ZnGeN2 (R3m), +1.6% biaxial strain in the (0001) plane
functional: DFT-PBEsol
remark: without LO-TO splitting
highest Γ-point phonon frequency: 755 cm^-1
expt.: unstrained ZnGeN2 (Pna21): highest zone-centre phonon = 785.9 cm⁻¹ (single crystal, polarized micro-Raman)

CdHgI4 (P-4m2, tetragonal)
functional: DFT (LDA)
remark: without LO-TO splitting
highest Γ-point phonon frequency: 170 cm^-1

SrBaMg4Sb4 (P2/m, monoclinic)
functional: DFT-PBEsol
remark: without LO-TO splitting
highest Γ-point phonon frequency: 259 cm^-1

spinel CdCr2S4, (001) in-plane biaxial strain of +2.25%, no out-of-plane cell relaxation
functional: PET-OMat-S (machine-learned potential)
remark: without LO-TO splitting
highest Γ-point phonon frequency: 349 cm^-1
expt.: unstrained CdCr2S4 (cubic spinel, Fd-3m): highest zone-centre phonon = 396 cm⁻¹ (single crystal, Raman scattering)

PbSnO3 (P4mm, tetragonal)
functional: DFT (LDA)
remark: without LO-TO splitting
highest Γ-point phonon frequency: 645 cm^-1

PtNi6CuAl8 (Pmmm, orthorhombic)
functional: PET-OMat-S (machine-learned potential)
remark: without LO-TO splitting
highest Γ-point phonon frequency: 367 cm^-1

NiO, freestanding sheet
functional: PET-OMat-S (machine-learned potential)
remark: without LO-TO splitting
highest Γ-point phonon frequency: 519 cm^-1

AgPd6AuSn4 (C2/m, monoclinic)
functional: PET-OMAD-S (machine-learned potential)
remark: without LO-TO splitting
highest Γ-point phonon frequency: 187 cm^-1

CdHgSSe (P3m1), -1.6% uniaxial strain along [0001]
functional: Stillinger-Weber (force field)
remark: without LO-TO splitting
highest Γ-point phonon frequency: 347 cm^-1

CdInAlO4 (R3m, rhombohedral)
functional: DFT (LDA)
remark: without LO-TO splitting
highest Γ-point phonon frequency: 690 cm^-1

InSbSe3 (R3m, rhombohedral), biaxially strained by -1.5% in the (0001) plane
functional: MACE-MPA-0+D3(BJ) (machine-learned potential)
remark: without LO-TO splitting
highest Γ-point phonon frequency: 223 cm^-1

Al3PAs2 (I-4m2, tetragonal), +2.25% [100] uniaxial strain
functional: DFT (LDA)
remark: without LO-TO splitting
highest Γ-point phonon frequency: 420 cm^-1

SiO2 (Fd-3m, cubic), +2.4% [111] uniaxial strain, lateral dimensions fixed
functional: non-SCC DFTB (tight binding)
remark: without LO-TO splitting
highest Γ-point phonon frequency: 1238 cm^-1
expt.: unstrained SiO2 (P42/mnm): highest zone-centre phonon = 966.2 cm⁻¹ (Raman)

CrSi2 (P6_422, hexagonal)
functional: DFT-PBE
remark: without LO-TO splitting
highest Γ-point phonon frequency: 466 cm^-1
expt.: highest zone-centre phonon = 456 cm⁻¹ (the highest Raman-active mode, at 295 K, by Raman spectroscopy, on a single crystal)

SnZrS2Se2 (P-3m1, trigonal)
functional: PET-OMat-S+D3(BJ) (machine-learned potential)
remark: without LO-TO splitting
highest Γ-point phonon frequency: 338 cm^-1

PdCo2 (P-3m1)
functional: DFT-PBE
remark: without LO-TO splitting
highest Γ-point phonon frequency: 280 cm^-1

Pt3Zn3GaSn (Amm2, orthorhombic)
functional: PET-OMAD-S (machine-learned potential)
remark: without LO-TO splitting
highest Γ-point phonon frequency: 217 cm^-1

In3GaBr3 (Pm-3m, cubic)
functional: PET-OMat-S (machine-learned potential)
remark: without LO-TO splitting
highest Γ-point phonon frequency: 111 cm^-1

Ti2NF2I (Pmmm, orthorhombic)
functional: SevenNet-0 (machine-learned potential)
remark: without LO-TO splitting
highest Γ-point phonon frequency: 529 cm^-1

GdAlO3 (P3m1, trigonal)
functional: rigid-ion Morse (force field)
remark: doubtful: it relaxed to a cell whose proportions differ from the given one's by over 8%; without LO-TO splitting
highest Γ-point phonon frequency: 732 cm^-1

trigonal Te (P3_221, trigonal)
functional: DFT (LDA)
remark: without LO-TO splitting
highest Γ-point phonon frequency: 125 cm^-1
expt.: highest zone-centre phonon = 142 cm⁻¹ (Raman)

HfO2 (P4_2/nmc, tetragonal)
functional: PET-OMat-S (machine-learned potential)
remark: without LO-TO splitting
highest Γ-point phonon frequency: 659 cm^-1
expt.: HfO2 (P21/c): highest zone-centre phonon = 773 cm⁻¹ (Raman scattering)

Ti5Nb2N7 (C2/m)
functional: PET-OMat-S (machine-learned potential)
remark: without LO-TO splitting
highest Γ-point phonon frequency: 596 cm^-1

2H-AgInO2, biaxially strained by -3% in the (0001) plane
functional: PET-OMAD-S+D3(BJ) (machine-learned potential)
remark: without LO-TO splitting
highest Γ-point phonon frequency: 666 cm^-1
expt.: unstrained AgInO2 (3-layer polytype, R-3m): highest zone-centre phonon = 614 cm⁻¹ (powder, Raman)

MgBrI (P3m1, trigonal), +0.8% [11-20] uniaxial strain
functional: PET-MAD-S 1.6+D3(BJ) (machine-learned potential)
remark: without LO-TO splitting
highest Γ-point phonon frequency: 278 cm^-1

ferroelectric CsH2PO4, biaxially strained by -0.8% in the (001) plane
functional: DFT-PBEsol
remark: without LO-TO splitting
highest Γ-point phonon frequency: 2312 cm^-1
expt.: unstrained CsH2PO4 (P21): highest zone-centre phonon = 2680 cm⁻¹ (80 K, Raman)

Cu2SnSiO6 (R3, rhombohedral)
functional: MACE-MPA-0 (machine-learned potential)
remark: without LO-TO splitting
highest Γ-point phonon frequency: 634 cm^-1

Sn3Si5 (P3m1)
functional: PET-MAD-S 1.6 (machine-learned potential)
remark: without LO-TO splitting
highest Γ-point phonon frequency: 454 cm^-1

SrAu2 (P6/mmm), -0.5% biaxial strain in the (0001) plane
functional: DFT-PBE
remark: without LO-TO splitting
highest Γ-point phonon frequency: 119 cm^-1

ZnSiN2 (P3m1, trigonal)
functional: MACE-MPA-0 (machine-learned potential)
remark: without LO-TO splitting
highest Γ-point phonon frequency: 963 cm^-1

zinc-blende HgSe (F-43m)
functional: DFT-r2SCAN
remark: without LO-TO splitting
highest Γ-point phonon frequency: 115 cm^-1
expt.: highest zone-centre phonon = 133 cm⁻¹ (90 K, Raman scattering)

HfSiO4 (P-42_1m, tetragonal)
functional: DFT-PBEsol
remark: without LO-TO splitting
highest Γ-point phonon frequency: 873 cm^-1
expt.: HfSiO4 (I41/amd): highest zone-centre phonon = 1022 cm⁻¹ (powder, Raman spectroscopy)